First-principles data

Task: estimate the GGA-PBEsol result for Pb$_{3}$HgSe$_{4}$ in R3m, No. 160.
Answer: formation energy -0.26 eV/atom

Task: estimate the PET-OMat-S (machine-learned potential) result for TlLaMoO$_{5}$ in P4/nmm, No. 129 (3 GPa).
Answer: volume 16.8 Å^3/atom

Q: What does MACE-MPA-0 (machine-learned potential) give for Cu$_{2}$ZnHfSe$_{4}$ in I-4, No. 82 ([001] axis strained by +2%, remaining dimensions unchanged)?
A: The strain energy per atom is 2.027 meV/atom and the tension-positive uniaxial stress is 1.348 GPa.

Q: What does GGA-PBEsol give for Pb$_{3}$HfTi$_{2}$S$_{9}$ in Cmmm, No. 65?
A: The formation energy is -0.88 eV/atom.

Measurements on unstrained SnO (P4/nmm) find a volume of 17.48 Å³/atom (diffraction).
Task: estimate the optB88-vdW result for alpha-SnO ((001) in-plane biaxial strain of +1%).
Answer: volume 19.8 Å^3/atom

Task: estimate the GGA-PBE result for InAl$_{2}$P$_{3}$ in P3m1, No. 156 (-1% uniaxial strain parallel to [1-100]).
Answer: volume 22.5 Å^3/atom

Task: estimate the r²SCAN result for TiNb$_{2}$TaC$_{4}$ in P2/m, No. 10.
Answer: minimum distance from Nb to its nearest neighbors 2.231 Å and longest Nb bond length in the first coordination shell 2.244 Å

Q: What does LDA give for Pb2FeCoO6 in Fm-3m (at 12 GPa)?
A: The volume is 10.0 Å^3/atom.